Task: estimate the HSE06+D3(BJ) result for C10H8Cl2AgI2N2 in P-1 (-1.2% biaxial strain in the (001) plane).
Answer: atomic volume 13.3 Å³ per atom

Q: What does DFT-PBEsol give for Li4SnSiS6 in P1 (+1.5% uniaxial strain along [100])?
A: The atomic volume is 20.6 Å³ per atom.

Task: estimate the PET-OMat-S (machine-learned potential) result for CoPd2Ni5 in Cmmm.
Answer: atomic volume 12.0 Å³ per atom

Task: estimate the SevenNet-l3i5 (machine-learned potential) result for Ni2HfGe2 in I4/mmm.
Answer: atomic volume 15.0 Å³ per atom

Q: What does GFN1-xTB (tight binding) give for In4AlP4Sb in R3m (-1% uniaxial strain along [0001])?
A: The atomic volume is 26.3 Å³ per atom.

Task: estimate the DFT-r2SCAN result for Mg2LuWO6 in R3.
Answer: atomic volume 11.3 Å³ per atom

Task: estimate the PET-OMat-S (machine-learned potential) result for LuTlSe2 in R-3m.
Answer: atomic volume 28.5 Å³ per atom

Task: estimate the PET-OMat-S (machine-learned potential) result for Sc5Ru4Ga in P4/mmm.
Answer: atomic volume 17.1 Å³ per atom

Q: What does DFT-r2SCAN give for Sc8In2AlGa in Imm2?
A: The atomic volume is 22.0 Å³ per atom.

Task: estimate the DFT-PBEsol result for wurtzite-stannite copper cadmium germanium sulfide in Pmn21.
Answer: atomic volume 19.4 Å³ per atom
As measured, it has a volume of 19.85 Å³/atom (diffraction).

Task: estimate the DFT-PBEsol result for Sc4RhCu2Ga in R-3m.
Answer: atomic volume 16.9 Å³ per atom

Q: What does DFT-PBEsol give for L10 PtMn?
A: The atomic volume is 13.9 Å³ per atom.
As measured, it has a volume of 14.66 Å³/atom (diffraction).

Task: estimate the PET-OMat-S (machine-learned potential) result for Er2SbSe in R-3m.
Answer: atomic volume 26.2 Å³ per atom

Q: What does PET-OMat-S (machine-learned potential) give for Cr6FePd5 in Immm?
A: The atomic volume is 14.0 Å³ per atom.

Q: What does DFT-r2SCAN give for Ti3Pd5 in P4/mmm?
A: The atomic volume is 15.4 Å³ per atom.

Q: What does DFT-PBEsol give for MnAl (manganese aluminum) in P4/mmm?
A: The atomic volume is 12.8 Å³ per atom.

Q: What does DFT-r2SCAN give for Pb3SnS2Se2 in Pmm2 (+1.5% uniaxial strain along [100])?
A: The atomic volume is 27.9 Å³ per atom.

Q: What does MACE-MPA-0 (machine-learned potential) give for L21 TiCo2Al?
A: The atomic volume is 12.4 Å³ per atom.

Task: estimate the PET-OMat-S+D3(BJ) (machine-learned potential) result for C10F8 in P21/c (at 1 GPa).
Answer: atomic volume 11.9 Å³ per atom
Experiment gives C10F8 (P21/c) at ambient pressure a volume of 11.76 Å³/atom (100 K, diffraction).

Task: estimate the DFT-r2SCAN result for Cd3MgS2Te2 in Pmm2 (-1.6% biaxial strain in the (100) plane).
Answer: atomic volume 28.9 Å³ per atom

Task: estimate the DFT-PBEsol result for Cd5OTe4 in I-4m2 (at 1.5 GPa).
Answer: atomic volume 28.5 Å³ per atom

Q: What does GFN1-xTB (tight binding) give for GaAl3P3As in Pm?
A: The atomic volume is 21.7 Å³ per atom.

Q: What does DFT-r2SCAN give for SrPd2In in Pmma?
A: The atomic volume is 22.8 Å³ per atom.

Q: What does DFT-HSE06 give for UCo2Ge2 in I4/mmm (+0.8% biaxial strain in the (001) plane) (remark: doubtful)?
A: The atomic volume is 17.0 Å³ per atom.
When unstrained UCo2Ge2 (I4/mmm) is measured, the volume is 15.81 Å³/atom (diffraction).

Q: What does DFT-HSE06 give for BaSr2CaS4 in Cmmm (-3% biaxial strain in the (001) plane)?
A: The atomic volume is 26.6 Å³ per atom.

Task: estimate the DFT-r2SCAN result for CV2 in P-3m1.
Answer: atomic volume 10.8 Å³ per atom
As measured, CV2 (Pbcn) has a volume of 10.99 Å³/atom (diffraction).

Q: What does PET-MAD-S 1.6 (machine-learned potential) give for PbHg4S3Se2 in Imm2?
A: The atomic volume is 29.3 Å³ per atom.

Q: What does PET-OMat-S (machine-learned potential) give for Hf5TaVC3 in P3m1 (at 4.5 GPa)?
A: The atomic volume is 15.7 Å³ per atom.

Q: What does r²SCAN+SOC give for Lu2NBi in P4/nmm?
A: The atomic volume is 21.7 Å³ per atom.

Q: What does SevenNet-0 (machine-learned potential) give for Fe4Pt3Ag2 in C2/m?
A: The atomic volume is 14.6 Å³ per atom.

Q: What does GFN1-xTB (tight binding) give for W4NiGaS8 in F-43m?
A: The atomic volume is 18.1 Å³ per atom.

Task: estimate the optB88-vdW result for NbZn2Sn in P4/mmm.
Answer: atomic volume 17.3 Å³ per atom